Relaxed structures from a DFT study of interstitial Ni in WO3 (P21/c)

They can include metastable forms and reference structures, such as a clean host or a free molecule. Learned potentials proposed many of the starting structures, and made any amorphous part.

A periodic cell (NiO120W40, charge +1, atomic moments summing to 1 μB), relaxed in r2SCAN with forces of up to 0.13 eV/Å left:
161
Lattice="5.0934 -10.3897 7.7434 -10.3788 -5.1948 -7.7494 5.4774 -10.3897 -7.7316" pbc="T T T"
W -3.577 -14.288 -13.802
O -3.705 -14.625 -11.636
O -6.338 -11.385 -11.556
O -1.003 -16.575 -11.538
O -0.004 -18.408 -9.859
O -2.583 -17.954 -9.889
W -3.813 -14.268 -9.927
W 1.561 -14.175 -9.94
O -5.28 -13.212 -9.908
O 0.016 -13.211 -9.913
O -2.616 -12.807 -9.907
O -4.809 -10.619 -9.469
W -1.257 -22.121 -9.421
O -2.2 -20.571 -9.396
W -1.046 -16.748 -9.386
O -4.813 -15.825 -9.407
O 0.498 -15.788 -9.408
O -2.2 -15.358 -9.421
W -1.186 -11.689 -9.393
W -6.356 -11.585 -9.397
O 0.448 -10.666 -9.434
O -7.497 -10.184 -9.425
O -2.216 -10.203 -9.401
O 1.47 -19.172 -7.765
O -3.778 -13.965 -7.774
O 1.544 -13.925 -7.771
O -3.832 -8.811 -7.817
O -1.13 -22.409 -7.697
O -1.103 -17.154 -7.679
O -6.396 -11.978 -7.685
O -1.159 -12.044 -7.681
O 4.159 -11.999 -7.682
O -6.403 -6.809 -7.69
W -3.856 -14.334 -6.058
W -3.849 -9.17 -6.109
W 1.431 -9.174 -6.06
O 2.604 -20.959 -6.023
O -0.064 -20.594 -6.015
W 1.423 -19.537 -6.007
O -2.664 -15.769 -6.01
O 2.627 -15.756 -6.025
O 5.235 -15.391 -5.968
O -0.019 -15.344 -6.005
W 1.578 -14.246 -6.049
O -2.709 -10.601 -6.036
O 2.604 -10.586 -6.019
O -5.357 -10.195 -5.961
O -0.083 -10.208 -6.033
O 5.24 -10.178 -6.029
O -7.953 -5.373 -6.033
O -5.338 -5.01 -6.035
W -1.057 -6.417 -5.704
O 0.339 -23.186 -5.554
O 2.963 -18.362 -5.565
O -2.26 -18.349 -5.598
O 0.353 -17.976 -5.555
O -4.953 -12.802 -5.558
O -7.611 -7.979 -5.568
O -2.315 -8.002 -5.65
O 2.955 -8.001 -5.566
O -4.942 -7.611 -5.574
O 0.355 -7.586 -5.59
O 2.965 -23.56 -5.537
W -1.194 -22.16 -5.523
W 4.117 -16.942 -5.5
W -1.077 -16.775 -5.537
O -2.328 -13.186 -5.53
O 2.991 -13.149 -5.542
O 0.342 -12.785 -5.541
O 5.634 -12.788 -5.546
W -1.183 -11.762 -5.503
W -6.481 -11.744 -5.522
W 4.187 -11.652 -5.52
W -6.453 -6.552 -5.527
O 1.437 -19.791 -3.916
O -3.882 -14.608 -3.9
O 1.431 -14.605 -3.892
O 6.733 -14.583 -3.879
O 1.394 -9.396 -3.901
Ni -2.545 -7.79 -3.856
O -1.389 -6.332 -3.864
O -3.852 -4.231 -3.906
O 4.052 -21.743 -3.8
O 4.049 -16.57 -3.772
O -1.188 -16.526 -3.805
O -6.55 -11.396 -3.8
O -1.235 -11.345 -3.796
O 4.094 -11.334 -3.799
O -3.704 -9.248 -3.839
W 6.513 -19.554 -2.165
W 1.347 -19.382 -2.202
O -0.173 -18.392 -2.193
O 5.095 -18.422 -2.168
O -2.769 -17.976 -2.158
W -3.934 -14.179 -2.2
W 1.326 -14.204 -2.189
W 6.662 -14.162 -2.179
O -5.468 -13.2 -2.178
O -0.18 -13.201 -2.188
O 5.113 -13.205 -2.162
O -2.776 -12.783 -2.177
O 2.508 -12.798 -2.168
W 1.347 -8.995 -2.19
O -0.172 -7.995 -2.153
O 2.515 -7.606 -2.155
W 1.354 -3.788 -2.201
O -0.17 -2.798 -2.175
O -2.774 -2.379 -2.192
O 2.508 -17.994 -2.138
O 7.729 -18.005 -2.111
O -2.78 -7.582 -2.064
W -4.072 -9.14 -2.009
O -5.02 -10.644 -1.784
O 0.289 -5.412 -1.757
O 8.165 -20.567 -1.669
W 4.047 -16.765 -1.692
O -5.002 -15.783 -1.663
O 0.295 -15.802 -1.668
O 5.58 -15.808 -1.694
O -2.396 -15.38 -1.678
O 2.896 -15.383 -1.658
O 0.282 -10.605 -1.673
O 2.879 -10.202 -1.665
O -2.373 -4.965 -1.666
W -1.259 -16.784 -1.649
W -1.253 -11.59 -1.639
W 3.987 -11.631 -1.642
O -2.402 -10.193 -1.615
W -1.247 -6.382 -1.607
O 6.566 -19.195 -0.035
O 6.604 -13.958 -0.023
O -3.949 -13.937 -0.043
O 1.298 -13.937 -0.038
O 1.31 -8.762 -0.034
O 1.292 -3.597 -0.039
O 4.012 -17.183 0.053
O -1.306 -12.029 0.061
O 3.952 -12.028 0.061
O -1.264 -6.766 0.094
O 2.426 -15.759 1.656
O 7.696 -15.774 1.706
W 1.248 -14.33 1.674
W 6.717 -14.214 1.712
O 2.42 -10.576 1.708
O -0.251 -10.201 1.704
O 5.038 -10.213 1.694
W 1.276 -9.141 1.677
O 2.416 -5.39 1.714
W 1.26 -3.945 1.683
O 5.05 -15.35 1.813
O 2.769 -13.178 2.202
O 0.145 -12.797 2.203
O 5.45 -12.785 2.182
W 3.921 -11.755 2.227
W -1.345 -11.702 2.216
O 2.766 -7.995 2.192
O 0.149 -7.609 2.21
O 6.546 -14.558 3.83
O 1.199 -9.445 3.846
O 3.89 -11.353 3.937
W 3.849 -11.579 6.091

A periodic cell (NiO48W16, charge +2, atomic moments summing to 2 μB), relaxed in r2SCAN with forces of up to 0.11 eV/Å left:
65
Lattice="0 -10.3897 0 10.5708 0 0.0118 5.0934 -5.1948 7.7434" pbc="T T T"
O 4.062 -6.89 0.005
O 9.244 -6.778 0.102
O 9.258 -1.69 0.069
O 3.901 -1.647 0.054
O 7.634 -10.648 1.634
O 2.394 -5.429 1.634
W 1.321 -3.994 1.619
O 2.386 -10.596 1.687
O 4.976 -10.193 1.682
O 10.324 -10.175 1.712
W 6.484 -9.21 1.668
W 1.43 -9.061 1.691
O 7.628 -5.442 1.664
O 5.018 -4.957 1.706
O 10.249 -4.914 1.748
W 6.673 -3.907 1.701
W 3.909 -11.793 2.225
W 9.284 -11.568 2.165
O 2.816 -7.965 2.15
O 8.059 -8.039 2.241
O 5.476 -7.597 2.203
O 10.707 -7.585 2.218
W 9.177 -6.632 2.174
W 4.062 -6.453 2.188
O 2.737 -2.83 2.215
O 5.428 -2.382 2.187
O 10.67 -2.445 2.299
O 8.143 -2.919 2.358
Ni 9.713 -3.882 3.47
O 6.508 -9.509 3.796
O 11.778 -9.388 3.832
O 3.835 -11.384 3.926
O 9.123 -11.264 3.881
O 3.912 -6.166 3.908
O 9.146 -5.94 3.864
O 11.699 -4.314 3.872
O 6.429 -4.238 3.852
O 10.065 -13.295 5.331
O 7.538 -12.797 5.546
W 6.606 -9.14 5.51
W 11.703 -8.98 5.538
O 7.608 -7.64 5.466
O 4.827 -13.22 5.601
O 12.823 -12.801 5.592
O 4.944 -8.073 5.58
O 10.175 -7.989 5.559
O 12.877 -7.593 5.556
W 11.892 -3.948 5.634
W 6.381 -3.792 5.552
W 9.222 -11.752 6.03
O 10.633 -10.619 6.039
O 7.957 -10.278 6.022
O 13.246 -5.045 6.011
W 14.382 -11.58 6.111
O 5.324 -10.606 6.051
O 13.203 -10.21 6.066
W 14.535 -6.617 6.079
W 9.073 -6.397 6.104
O 5.309 -5.42 6.103
O 10.581 -5.39 6.131
O 7.875 -5.038 6.066
O 11.638 -13.963 7.695
O 6.404 -13.928 7.72
O 6.434 -8.775 7.669
O 11.74 -8.709 7.738

A periodic cell (NiO48W16, charge +3, net moment 1 μB), relaxed in HSE06 with forces of up to 0.23 eV/Å left:
65
Lattice="0 -10.3897 0 10.5708 0 0.0118 5.0934 -5.1948 7.7434" pbc="T T T"
O 9.364 -6.708 0.034
O 4.125 -1.578 0.023
O 9.252 -1.593 0.03
O 3.985 -6.719 0.089
W 6.601 -4.026 1.584
O 2.468 -10.583 1.68
O 7.723 -10.537 1.671
W 1.497 -9.111 1.715
W 6.391 -9.002 1.681
O 7.741 -5.373 1.678
W 1.125 -3.827 1.656
O 5.054 -10.21 1.791
O 10.352 -10.121 1.79
O 2.427 -5.355 1.792
O 5.059 -4.979 1.783
O 10.343 -5.005 1.792
W 9.216 -11.461 1.958
O 8.073 -7.983 2.05
O 2.808 -2.8 2.028
O 10.722 -2.336 2.044
O 2.852 -7.981 2.126
O 5.421 -7.534 2.131
O 8.09 -2.803 2.146
O 10.791 -7.618 2.172
W 9.277 -6.65 2.194
W 3.842 -6.356 2.215
O 5.532 -2.444 2.164
W 4.01 -1.473 2.181
O 9.019 -11.581 3.818
O 11.848 -9.417 3.778
O 6.577 -9.313 3.807
O 11.822 -4.056 3.829
O 3.881 -11.538 3.888
O 9.131 -6.277 3.894
O 3.838 -6.19 3.949
O 6.727 -4.067 3.917
Ni 7.896 -2.65 3.869
W 11.67 -9.124 5.492
W 6.452 -8.976 5.513
O 10.261 -8.041 5.522
W 11.728 -3.768 5.539
O 4.964 -13.253 5.646
O 10.203 -13.176 5.594
O 7.639 -12.826 5.58
O 4.94 -7.988 5.551
O 12.872 -7.651 5.607
O 12.925 -12.822 5.685
O 7.652 -7.637 5.662
W 6.308 -4.013 5.75
O 5.383 -10.604 5.907
O 5.363 -5.49 5.94
O 10.668 -5.405 5.92
O 10.674 -10.65 5.958
O 7.993 -10.24 6.007
O 13.27 -10.204 5.994
W 14.227 -6.527 6.016
O 13.257 -5.043 6.04
W 9.119 -11.602 6.138
W 14.431 -11.571 6.07
W 9.162 -6.399 6.066
O 7.99 -5.034 6.09
O 11.682 -8.87 7.636
O 6.448 -14.026 7.7
O 11.584 -14.016 7.7
O 6.342 -8.876 7.673

A periodic cell (NiO48W16, charge +2, net moment 2 μB), relaxed in HSE06 with forces of up to 0.10 eV/Å left:
65
Lattice="0 -10.3897 0 10.5708 0 0.0118 5.0934 -5.1948 7.7434" pbc="T T T"
O 1.324 -8.594 0.02
O 9.34 -6.869 0.016
O 4.055 -6.783 0.027
O 1.346 -3.528 0.006
O 3.965 -1.67 0.084
O 9.276 -1.534 0.061
Ni 0.76 -6.468 0.401
O 2.366 -5.477 1.56
O 10.391 -5.059 1.619
O 2.451 -10.594 1.679
O 5.023 -10.23 1.709
O 10.368 -10.203 1.717
W 1.299 -9.23 1.711
W 6.403 -9.064 1.686
O 7.794 -5.365 1.708
O 5.08 -5.009 1.73
W 6.564 -4.006 1.659
W 1.18 -3.783 1.714
O 7.706 -10.502 1.782
O 5.437 -7.579 2.14
O 10.781 -7.515 2.104
W 3.985 -11.816 2.219
W 9.048 -11.656 2.194
O 2.817 -8.007 2.188
O 8.04 -7.983 2.202
W 3.805 -6.507 2.182
O 2.804 -2.82 2.216
O 8.048 -2.755 2.151
O 5.476 -2.421 2.168
O 10.699 -2.402 2.15
W 9.149 -6.596 2.262
O 11.81 -9.329 3.803
O 11.779 -4.263 3.824
O 6.586 -4.205 3.835
O 3.931 -11.412 3.928
O 9.168 -11.38 3.902
O 6.404 -9.453 3.881
O 3.84 -6.154 3.883
O 9.137 -6.235 3.95
O 5.026 -13.155 5.529
W 11.763 -8.979 5.53
W 11.605 -4.027 5.549
W 6.503 -3.798 5.523
O 10.302 -13.182 5.555
O 7.717 -12.856 5.595
O 12.923 -12.876 5.643
W 6.35 -9.156 5.59
O 4.97 -7.994 5.622
O 10.278 -7.981 5.608
O 7.639 -7.717 5.623
O 12.958 -7.636 5.607
W 14.244 -11.754 6.003
O 10.701 -10.581 5.989
O 8.002 -10.242 6.04
O 13.298 -10.238 6.006
O 10.575 -5.444 5.995
O 5.349 -5.349 6.031
O 13.229 -5.036 6.04
W 9.193 -11.589 6.072
W 8.96 -6.553 6.118
W 14.44 -6.386 6.101
O 7.927 -5.085 6.122
O 5.468 -10.675 6.25
O 11.639 -14.032 7.717
O 11.723 -8.85 7.703

A periodic cell (NiO48W16, charge +1, net moment 1 μB), relaxed in HSE06 with forces of up to 0.18 eV/Å left:
65
Lattice="0 -10.3897 0 10.5708 0 0.0118 5.0934 -5.1948 7.7434" pbc="T T T"
O 1.375 -8.731 0.018
O 4.006 -1.655 0.021
O 9.255 -6.771 0.054
O 9.223 -1.607 0.073
Ni 3.465 -9.08 0.508
O 4.965 -10.095 1.548
O 2.468 -10.495 1.601
O 10.322 -10.239 1.714
W 6.626 -9.081 1.656
O 2.482 -5.356 1.707
O 7.697 -5.315 1.728
O 5.046 -5.029 1.681
O 10.375 -5.048 1.732
W 1.293 -3.939 1.66
W 6.489 -3.864 1.655
O 7.7 -10.557 1.759
W 11.662 -9.052 1.774
O 2.796 -7.996 2.109
O 5.422 -7.605 2.133
O 10.649 -2.473 2.141
O 5.381 -2.388 2.125
W 9.176 -11.783 2.215
W 3.88 -11.684 2.191
O 8.021 -7.919 2.16
O 10.646 -7.624 2.194
W 3.959 -6.494 2.225
W 9.12 -6.393 2.212
O 7.979 -2.763 2.21
O 2.716 -2.698 2.171
O 6.475 -9.39 3.835
O 11.792 -9.425 3.825
O 11.819 -4.226 3.822
O 9.19 -11.412 3.931
O 3.899 -11.347 3.894
O 3.908 -6.208 3.929
O 9.12 -6.132 3.931
O 6.462 -4.251 3.855
O 10.271 -13.196 5.54
O 7.64 -12.865 5.498
O 12.964 -12.869 5.548
W 6.46 -9.008 5.532
W 11.794 -9.037 5.544
W 6.479 -3.842 5.542
W 11.773 -3.824 5.514
O 4.978 -13.186 5.628
O 4.96 -7.986 5.61
O 10.261 -7.99 5.569
O 12.941 -7.68 5.569
O 7.642 -7.64 5.57
W 9.134 -11.629 6.026
O 5.308 -10.561 6.04
O 13.174 -10.296 6.023
O 13.218 -5.097 6.024
W 14.441 -11.639 6.094
O 10.575 -10.57 6.086
O 7.915 -10.298 6.052
W 9.178 -6.468 6.075
W 14.439 -6.419 6.12
O 5.344 -5.389 6.102
O 10.619 -5.38 6.053
O 7.985 -4.995 6.197
O 11.765 -13.974 7.687
O 9.057 -12.273 7.701
O 6.435 -8.816 7.696
O 11.689 -8.781 7.689

A periodic cell (NiO48W16), relaxed in HSE06 with forces of up to 0.17 eV/Å left:
65
Lattice="0 -10.3897 0 10.5708 0 0.0118 5.0934 -5.1948 7.7434" pbc="T T T"
O 9.306 -6.879 0.014
O 4.036 -6.807 0.024
O 3.946 -1.65 0.068
O 9.29 -1.555 0.051
Ni 0.733 -6.452 0.408
O 2.351 -5.467 1.543
O 2.441 -10.554 1.65
O 10.375 -5.059 1.591
O 5.075 -10.249 1.7
O 10.394 -10.205 1.727
W 1.317 -9.123 1.705
W 6.522 -9.068 1.685
O 7.748 -5.341 1.694
O 5.063 -5.029 1.74
W 6.556 -3.881 1.666
W 1.28 -3.799 1.693
O 7.75 -10.49 1.755
O 10.718 -7.53 2.102
O 8.004 -2.717 2.118
O 10.671 -2.45 2.139
W 3.957 -11.684 2.192
W 9.16 -11.648 2.183
O 2.768 -7.975 2.167
O 8.009 -7.925 2.224
O 5.38 -7.63 2.154
W 3.905 -6.473 2.176
W 9.12 -6.483 2.245
O 2.753 -2.778 2.216
O 5.383 -2.451 2.159
O 11.788 -9.336 3.802
O 11.769 -4.272 3.817
O 6.563 -4.205 3.822
O 9.185 -11.391 3.894
O 3.909 -11.339 3.909
O 6.425 -9.462 3.869
O 3.852 -6.166 3.884
O 9.129 -6.137 3.936
O 5.015 -13.113 5.512
W 11.741 -9.023 5.53
W 11.709 -4.031 5.543
W 6.486 -3.848 5.519
O 10.327 -13.141 5.582
O 7.701 -12.856 5.581
O 12.945 -12.882 5.593
W 6.467 -9.176 5.581
O 5.004 -7.973 5.632
O 10.282 -7.926 5.592
O 7.648 -7.691 5.568
O 12.962 -7.664 5.61
W 14.288 -11.743 6.002
O 10.626 -10.528 5.995
O 7.961 -10.266 6.012
O 13.239 -10.262 6.003
O 10.525 -5.362 6.023
O 5.29 -5.302 6.017
O 13.182 -5.093 6.01
W 9.196 -11.698 6.057
W 9.008 -6.526 6.101
W 14.462 -6.497 6.077
O 7.867 -5.078 6.106
O 5.407 -10.633 6.263
O 11.694 -14 7.719
O 6.387 -13.739 7.74
O 11.677 -8.804 7.697
O 6.474 -8.702 7.73

A periodic cell (NiO48W16), relaxed in HSE06:
65
Lattice="0 -10.3897 0 10.5708 0 0.0118 5.0934 -5.1948 7.7434" pbc="T T T"
O 1.494 -8.675 0.006
O 9.188 -6.68 0.011
O 3.949 -1.554 0.037
O 9.181 -1.569 0.073
Ni 1.751 -6.926 0.646
O 2.446 -10.617 1.726
O 10.397 -10.196 1.75
W 6.615 -9.068 1.674
O 2.346 -5.498 1.701
O 5.053 -5.101 1.7
W 6.567 -3.951 1.686
W 1.266 -3.816 1.665
O 7.764 -10.546 1.787
O 5.121 -10.28 1.766
W 1.336 -9.209 1.799
O 10.874 -7.474 1.826
O 7.746 -5.392 1.844
O 10.334 -4.972 1.762
O 10.7 -2.4 2.046
O 8.099 -7.967 2.11
O 5.41 -7.631 2.075
O 2.764 -2.829 2.119
O 5.405 -2.513 2.1
W 4.016 -11.716 2.177
W 9.144 -11.716 2.212
W 9.235 -6.458 2.183
O 8.015 -2.779 2.212
W 3.966 -6.522 2.284
O 2.833 -8.064 2.393
O 6.456 -9.307 3.825
O 11.656 -9.333 3.85
O 11.741 -4.143 3.844
O 3.91 -11.473 3.902
O 9.231 -11.429 3.944
O 9.291 -6.332 3.924
O 6.394 -4.237 3.86
O 3.976 -6.141 3.978
O 7.591 -12.834 5.455
W 6.424 -8.971 5.529
W 6.461 -3.825 5.544
W 11.721 -3.809 5.549
O 12.887 -12.836 5.59
W 11.752 -8.989 5.587
O 4.9 -7.962 5.632
O 7.597 -7.617 5.586
O 12.875 -7.621 5.58
O 4.929 -13.198 5.678
O 10.191 -13.189 5.682
O 10.198 -8.038 5.717
O 13.17 -10.261 5.906
O 7.9 -10.241 5.904
W 9.093 -11.595 6.02
W 14.407 -11.62 6.043
O 5.301 -10.561 6.006
O 10.604 -5.389 6.037
O 7.923 -5.061 5.963
O 13.195 -5.053 5.997
O 10.558 -10.606 6.146
W 9.135 -6.426 6.072
W 14.424 -6.377 6.124
O 5.324 -5.352 6.183
O 11.716 -14.048 7.693
O 8.675 -12.008 7.741
O 6.429 -8.852 7.667
O 11.775 -8.886 7.707

A periodic cell (NiO48W16, net moment 2 μB), relaxed in HSE06 with forces of up to 0.15 eV/Å left:
65
Lattice="0 -10.3897 0 10.5708 0 0.0118 5.0934 -5.1948 7.7434" pbc="T T T"
O 9.18 -6.693 0.023
O 3.936 -1.542 0.045
O 9.161 -1.59 0.072
Ni 1.762 -6.907 0.682
O 10.35 -10.248 1.704
W 6.591 -9.072 1.679
O 2.427 -5.388 1.736
O 5.091 -5.075 1.693
W 6.589 -3.92 1.664
W 1.268 -3.808 1.681
O 2.442 -10.589 1.791
O 7.736 -10.554 1.798
O 5.103 -10.267 1.764
W 1.257 -9.242 1.751
O 7.754 -5.369 1.832
O 10.369 -5.02 1.767
O 10.767 -7.569 1.908
O 8.057 -7.957 2.137
O 2.733 -7.929 2.132
O 5.392 -7.639 2.093
O 2.745 -2.778 2.135
O 5.409 -2.495 2.081
O 10.674 -2.417 2.065
W 4.008 -11.707 2.194
W 9.125 -11.722 2.214
W 9.217 -6.471 2.206
O 8.009 -2.784 2.237
W 4.001 -6.458 2.258
O 6.444 -9.325 3.841
O 11.686 -9.321 3.819
O 11.75 -4.146 3.85
O 3.948 -11.473 3.923
O 9.227 -11.416 3.939
O 9.259 -6.314 3.944
O 6.398 -4.216 3.856
O 3.977 -6.187 3.968
O 7.592 -12.835 5.509
W 6.433 -8.99 5.546
W 6.463 -3.834 5.547
O 12.891 -12.837 5.598
W 11.765 -8.992 5.558
O 7.598 -7.631 5.598
O 12.883 -7.619 5.554
W 11.731 -3.818 5.555
O 4.923 -13.21 5.686
O 10.201 -13.195 5.66
O 4.894 -7.997 5.652
O 10.211 -8.036 5.707
O 13.198 -10.25 5.896
O 7.916 -10.247 5.923
W 9.131 -11.594 6.016
O 10.608 -5.393 6.043
O 7.925 -5.066 5.957
O 13.206 -5.062 5.993
W 14.414 -11.63 6.056
O 5.336 -10.596 6.059
O 10.599 -10.597 6.099
W 9.138 -6.43 6.077
W 14.425 -6.402 6.126
O 5.327 -5.385 6.151
O 6.511 -13.963 7.722
O 11.712 -14.047 7.697
O 8.82 -11.963 7.74
O 11.799 -8.863 7.686
O 6.426 -8.845 7.683

A periodic cell (NiO48W16, charge +3, net moment 1 μB), relaxed in DD-RSH-CAM with forces of up to 0.14 eV/Å left:
65
Lattice="0 -10.3897 0 10.5708 0 0.0118 5.0934 -5.1948 7.7434" pbc="T T T"
O 9.366 -6.637 0.021
O 4.133 -1.507 0.019
O 9.247 -1.533 0.026
O 3.983 -6.645 0.083
W 6.627 -4.024 1.59
O 2.512 -10.535 1.748
O 7.762 -10.493 1.713
W 1.505 -9.101 1.726
W 6.384 -9.004 1.678
O 7.78 -5.345 1.724
W 1.117 -3.833 1.658
O 5.103 -10.25 1.84
O 10.4 -10.175 1.819
O 2.476 -5.304 1.846
O 5.111 -5.014 1.848
O 10.386 -5.046 1.839
W 9.216 -11.457 1.936
O 8.036 -7.946 2
O 2.775 -2.756 1.979
O 10.684 -2.387 2.013
O 2.812 -7.926 2.062
O 10.745 -7.666 2.108
O 5.38 -7.574 2.08
O 8.053 -2.773 2.092
O 5.5 -2.482 2.136
W 9.269 -6.659 2.185
W 3.856 -6.336 2.22
W 4.008 -1.482 2.182
O 9.025 -11.619 3.796
O 11.842 -9.339 3.781
O 6.569 -9.236 3.82
O 11.825 -3.995 3.837
O 3.881 -11.604 3.882
O 9.142 -6.351 3.88
O 3.838 -6.264 3.947
O 6.719 -4.027 3.938
Ni 7.898 -2.651 3.868
W 11.656 -9.138 5.493
W 6.46 -8.962 5.521
W 11.73 -3.758 5.539
O 10.236 -13.139 5.614
O 7.685 -12.861 5.633
O 10.308 -8.003 5.572
O 4.987 -7.94 5.605
O 5.012 -13.204 5.686
O 12.961 -12.867 5.734
O 7.692 -7.677 5.712
O 12.914 -7.708 5.673
W 6.303 -4.008 5.773
O 5.336 -10.56 5.86
O 10.619 -10.617 5.894
O 13.223 -10.256 5.938
O 5.311 -5.436 5.907
O 10.625 -5.365 5.876
O 7.949 -10.274 5.963
W 14.215 -6.539 6.008
O 7.958 -5.078 6.035
O 13.212 -5.092 5.983
W 9.088 -11.607 6.135
W 14.432 -11.567 6.061
W 9.165 -6.396 6.065
O 11.679 -8.944 7.646
O 6.461 -14.095 7.704
O 11.57 -14.079 7.705
O 6.334 -8.94 7.685

A periodic cell (NiO48W16, charge +2, net moment 2 μB), relaxed in DD-RSH-CAM with forces of up to 0.16 eV/Å left:
65
Lattice="0 -10.3897 0 10.5708 0 0.0118 5.0934 -5.1948 7.7434" pbc="T T T"
O 1.321 -8.633 0.04
O 4.053 -6.73 0.018
O 1.355 -3.564 0.017
O 3.958 -1.624 0.073
O 9.276 -1.47 0.055
Ni 0.769 -6.478 0.372
O 2.396 -5.451 1.593
O 10.426 -5.082 1.63
O 2.475 -10.561 1.718
O 5.058 -10.262 1.74
W 1.301 -9.228 1.726
W 6.396 -9.067 1.684
W 6.569 -4.01 1.663
W 1.168 -3.783 1.713
O 7.742 -10.459 1.829
O 10.4 -10.222 1.767
O 7.835 -5.323 1.755
O 5.124 -5.045 1.768
O 5.411 -7.61 2.105
O 10.761 -7.529 2.068
O 8.01 -2.71 2.104
O 5.431 -2.459 2.13
O 10.665 -2.424 2.109
W 3.977 -11.821 2.214
W 9.043 -11.649 2.192
O 2.802 -7.979 2.161
O 8.017 -7.948 2.155
W 3.799 -6.502 2.181
O 2.767 -2.784 2.196
W 9.149 -6.6 2.256
O 11.807 -9.274 3.817
O 6.589 -4.153 3.846
O 11.751 -4.219 3.828
O 3.942 -11.455 3.917
O 9.166 -11.443 3.896
O 6.388 -9.41 3.897
O 9.144 -6.294 3.939
O 3.843 -6.192 3.874
W 11.775 -8.975 5.54
W 11.597 -4.023 5.545
W 6.515 -3.798 5.529
O 5.063 -13.126 5.563
O 10.34 -13.146 5.594
O 7.742 -12.892 5.641
W 6.344 -9.152 5.596
O 13.002 -7.685 5.65
O 12.958 -12.923 5.659
O 5.008 -7.959 5.661
O 10.328 -7.941 5.653
O 7.68 -7.76 5.653
W 14.243 -11.768 5.992
O 10.659 -10.545 5.956
O 7.969 -10.28 6.002
O 13.262 -10.289 5.963
O 10.53 -5.403 5.96
O 5.309 -5.316 6.003
O 13.188 -5.082 5.995
W 9.19 -11.581 6.07
W 8.959 -6.56 6.114
W 14.437 -6.376 6.101
O 7.889 -5.128 6.077
O 5.442 -10.646 6.233
O 11.634 -14.083 7.726
O 14.44 -12.027 7.737
O 11.722 -8.909 7.714

A periodic cell (NiO48W16, charge +1, net moment 1 μB), relaxed in DD-RSH-CAM with forces of up to 0.18 eV/Å left:
65
Lattice="0 -10.3897 0 10.5708 0 0.0118 5.0934 -5.1948 7.7434" pbc="T T T"
O 1.41 -8.783 0.03
O 9.255 -6.699 0.042
O 4.015 -1.595 0.007
O 9.225 -1.537 0.066
Ni 3.512 -9.065 0.523
O 2.509 -10.468 1.632
O 4.997 -10.124 1.584
W 6.629 -9.079 1.661
O 5.081 -5.065 1.723
W 1.296 -3.939 1.669
W 6.485 -3.862 1.657
O 7.738 -10.512 1.804
O 10.372 -10.276 1.752
W 11.67 -9.054 1.776
O 2.51 -5.325 1.762
O 7.734 -5.27 1.776
O 10.408 -5.082 1.783
O 2.77 -7.962 2.086
O 7.985 -7.877 2.109
O 10.608 -7.662 2.125
O 5.388 -7.639 2.096
O 2.681 -2.668 2.122
O 10.607 -2.511 2.093
O 5.34 -2.423 2.083
W 9.175 -11.783 2.209
W 3.871 -11.683 2.187
W 3.955 -6.495 2.233
W 9.12 -6.387 2.205
O 7.941 -2.715 2.155
O 11.794 -9.358 3.828
O 6.472 -9.335 3.846
O 11.81 -4.155 3.833
O 9.194 -11.476 3.921
O 3.893 -11.405 3.882
O 3.918 -6.257 3.93
O 9.125 -6.199 3.918
O 6.454 -4.191 3.864
O 7.68 -12.907 5.537
W 6.463 -9.008 5.537
W 11.795 -9.036 5.545
W 6.481 -3.839 5.545
W 11.775 -3.823 5.52
O 10.309 -13.162 5.587
O 13.002 -12.918 5.602
O 10.3 -7.957 5.602
O 7.68 -7.688 5.611
O 12.979 -7.729 5.624
O 5.017 -13.147 5.671
O 5.005 -7.946 5.658
W 9.13 -11.629 6.024
O 5.259 -10.522 5.995
O 10.528 -10.536 6.045
O 7.875 -10.343 6.012
O 13.126 -10.344 5.975
O 10.574 -5.343 6.013
O 13.174 -5.146 5.976
W 14.435 -11.635 6.087
W 9.174 -6.465 6.066
W 14.435 -6.415 6.116
O 5.297 -5.344 6.069
O 7.942 -5.047 6.136
O 11.751 -14.032 7.696
O 9.058 -12.228 7.7
O 6.429 -8.886 7.709
O 11.677 -8.841 7.696

A periodic cell (NiO48W16, net moment 2 μB), relaxed in DD-RSH-CAM with forces of up to 0.22 eV/Å left:
65
Lattice="0 -10.3897 0 10.5708 0 0.0118 5.0934 -5.1948 7.7434" pbc="T T T"
O 1.286 -8.601 0.008
O 4.032 -6.738 0.015
O 9.293 -1.484 0.043
O 3.944 -1.584 0.059
Ni 0.748 -6.462 0.381
O 2.385 -5.429 1.593
O 10.411 -5.094 1.616
O 2.472 -10.517 1.7
O 5.115 -10.284 1.742
W 1.313 -9.123 1.714
W 6.524 -9.067 1.686
W 6.554 -3.882 1.669
W 1.277 -3.795 1.696
O 7.784 -10.452 1.811
O 10.427 -10.236 1.779
O 7.786 -5.299 1.751
O 5.1 -5.066 1.788
O 2.736 -7.94 2.126
O 5.347 -7.665 2.106
O 10.689 -7.559 2.055
O 7.969 -2.678 2.067
O 5.345 -2.488 2.112
O 10.634 -2.48 2.092
W 3.961 -11.681 2.189
W 9.153 -11.65 2.181
O 7.982 -7.884 2.171
W 3.905 -6.474 2.176
W 9.126 -6.479 2.24
O 2.719 -2.739 2.182
O 11.784 -9.269 3.816
O 11.748 -4.216 3.824
O 6.559 -4.139 3.83
O 9.184 -11.465 3.887
O 3.922 -11.392 3.899
O 6.417 -9.401 3.88
O 3.858 -6.228 3.878
O 9.146 -6.202 3.928
W 11.743 -9.02 5.538
W 11.706 -4.032 5.543
W 6.488 -3.85 5.524
O 5.05 -13.082 5.553
O 10.364 -13.105 5.634
O 7.728 -12.892 5.636
O 12.98 -12.925 5.621
W 6.465 -9.175 5.586
O 10.323 -7.889 5.641
O 7.684 -7.728 5.612
O 5.039 -7.936 5.675
O 12.996 -7.707 5.665
O 10.582 -10.49 5.947
W 14.285 -11.749 5.993
O 7.924 -10.304 5.968
O 13.201 -10.307 5.952
O 5.252 -5.271 5.973
O 10.486 -5.322 5.985
O 7.834 -5.117 6.049
O 13.146 -5.134 5.957
W 9.194 -11.698 6.053
W 9.01 -6.528 6.098
W 14.461 -6.496 6.077
O 5.375 -10.601 6.231
O 11.697 -14.064 7.729
O 14.404 -12.02 7.738
O 11.672 -8.877 7.707
O 6.476 -8.758 7.74
